Simulation summary

Within r²SCAN, La$_{5}$Rh$_{2}$Bi in Fmmm, orthorhombic is found to have a c lattice constant of 14.07 angstrom.

Substitutional Ge on the S site (Ge$_{S}$) in chalcopyrite silver aluminum sulfide in I$\bar{4}$2d, tetragonal (1-in-16 replacement) was studied in r²SCAN, where its c lattice constant equals 10.43 angstrom, its average distance from the impurity site to the 4 nearest atoms equals 2.466 angstrom and its relative variation of the volume per atom equals 0.679 %.

Substitutional La on the Ti site (La$_{Ti}$) in 1T-titanium disulfide in P$\bar{3}$m1, trigonal (1-in-9 replacement) was studied in r²SCAN+D3(BJ) (remark: doubtful), where its c lattice constant equals 5.597 angstrom.

Substitutional C on the Se site (C$_{Se}$) in bismuth oxyselenide in I4/mmm, tetragonal (1-in-5 replacement) was studied in HSE06, where its c lattice constant equals 12.54 angstrom, its average distance from the impurity site to the 20 nearest atoms equals 3.638 angstrom and its relative variation of the volume per atom equals 6.498 %.

Substitutional Ru on the Co site (Ru$_{Co}$) (site 2 of 3) in YbCo$_{3}$ in R$\bar{3}$m, rhombohedral (Ru doping level: 11.1%) was studied in GGA-PBEsol, where its c lattice constant equals 23.95 angstrom and its average distance from the impurity site to the 6 nearest atoms equals 2.457 angstrom.

Within HSE06, substitutional Sn on the S site (Sn$_{S}$) in Ga$_{2}$S$_{2}$Te in I4$_{1}$md, tetragonal (1-in-16 replacement) is found to have a c lattice constant of 10.54 angstrom, an average distance from the impurity site to the 3 nearest atoms of 2.590 angstrom and a relative variation of the volume per atom of 3.774 %.

Within r²SCAN, substitutional Si on the C site (Si$_{C}$) (site 2 of 2) in Sc$_{8}$C$_{4}$N in R$\bar{3}$m, rhombohedral (Si doping level: 25%) is found to have a c lattice constant of 16.44 angstrom, an average distance from the impurity site to the 6 nearest atoms of 2.512 angstrom and a relative variation of the volume per atom of 8.033 %.

Ba$_{3}$SrTaNbO$_{9}$ in P3m1, trigonal was studied in r²SCAN (remark: doubtful: two programs disagree under PBEsol), where its c lattice constant equals 7.618 angstrom.

Substitutional Cl on the Br site (Cl$_{Br}$) (site 2 of 2) in CaHBr$_{2}$ in P$\bar{1}$, triclinic (1-in-16 replacement) was studied in HSE06 (remark: doubtful: the cell may not be fully relaxed), where its c lattice constant equals 10.19 angstrom and its relative variation of the volume per atom equals 0.789 %.

Substitutional P on the O site (P$_{O}$) in tetragonal zircon bismuth vanadate in I4$_{1}$/amd, tetragonal (1-in-24 replacement) was studied in HSE06, where its c lattice constant equals 6.502 angstrom, its avg. dopant–NN distance equals 2.242 angstrom and its relative variation of the volume per atom equals 8.905 %.

Within r²SCAN, La substituting for Ca in CaTaAs2 in R-3m (1 in 7) (remark: doubtful) is found to have a c lattice constant of 20.35 angstrom.

Within GGA-PBEsol, Li$_{2}$AgAsSe$_{2}$S$_{2}$ in Fmm2, orthorhombic (remark: doubtful) is found to have a c lattice constant of 10.73 angstrom.

PtCuAl$_{6}$ in Pmmm, orthorhombic was studied in r²SCAN, where its c lattice constant equals 7.671 angstrom.

Within r²SCAN, substitutional Au on the Mg site (Au$_{Mg}$) in CsRbMg$_{2}$Bi$_{2}$ in P4mm, tetragonal (1-in-8 replacement) is found to have a c lattice constant of 9.091 angstrom, an average distance from the impurity site to the 4 nearest atoms of 2.901 angstrom and a relative variation of the volume per atom of 0.185 %.

Br substituting for Se (site 2 of 4) in InGaSe2 in P-6m2 (1 in 24) was studied in r²SCAN+D3(BJ) (remark: doubtful), where its c lattice constant equals 32.89 angstrom.

Co substituting for Pt (site 1 of 3) in Sr2Pt4Ga3As in C222 (1 in 12) was studied in r²SCAN, where its c lattice constant equals 9.919 angstrom, its average distance from the impurity site to the 4 nearest atoms equals 2.465 angstrom and its relative variation of the volume per atom equals -0.543 %.

Within r²SCAN, substitutional Pt on the Ca site (Pt$_{Ca}$) in CaCuO$_{2}$ in P4/mmm, tetragonal (1-in-8 replacement) is found to have a c lattice constant of 3.242 angstrom, an average distance from the impurity site to the 8 nearest atoms of 2.488 angstrom and a relative variation of the volume per atom of 1.372 %.

Within r²SCAN, substitutional Y on the Sr site (Y$_{Sr}$) (9-fold site) in Sr$_{2}$CuFeO$_{3}$S in P4/nmm, tetragonal (Y doping level: 25%) (remark: doubtful: two programs disagree under PBEsol) is found to have a c lattice constant of 15.31 angstrom.

HfP$_{2}$O$_{6}$ClF in P3m1, trigonal was studied in HSE06+D3 (remark: doubtful: two programs disagree under rev-vdW-DF2), where its c lattice constant equals 7.157 angstrom.

Substitutional Pb on the Sn site (Pb$_{Sn}$) (site 2 of 3) in Sn$_{3}$PtS$_{5}$Se$_{3}$ in P3m1, trigonal (1-in-9 replacement) was studied in r²SCAN+D3(BJ) (remark: doubtful: two programs disagree under rev-vdW-DF2), where its c lattice constant equals 23.53 angstrom.

Substitutional Bi on the Ti site (Bi$_{Ti}$) in D019 Ti$_{3}$In in P6$_{3}$/mmc, hexagonal (1-in-18 replacement) was studied in r²SCAN, where its c lattice constant equals 4.811 angstrom, its average distance from the impurity site to the 12 nearest atoms equals 3.018 angstrom and its relative variation of the volume per atom equals 2.250 %.

In experiments on CsAgF3 (I4/mcm), a = 6.489, c = 8.52 Å (powder, X-ray diffraction). Within r²SCAN, CsAgF3 in I4/mcm is found to have a c lattice constant of 8.729 angstrom.

Within r²SCAN+D3(BJ), TiSe$_{2}$O$_{6}$ in R3, rhombohedral (remark: doubtful) is found to have a c lattice constant of 18.34 angstrom.

Substitutional Cr on the Ti site (Cr$_{Ti}$) in corundum-type titanium(III) oxide in R$\bar{3}$c, rhombohedral (Cr doping level: 25%) was studied in r²SCAN (remark: doubtful), where its c lattice constant equals 13.74 angstrom and its average distance from the impurity site to the 6 nearest atoms equals 2.008 angstrom.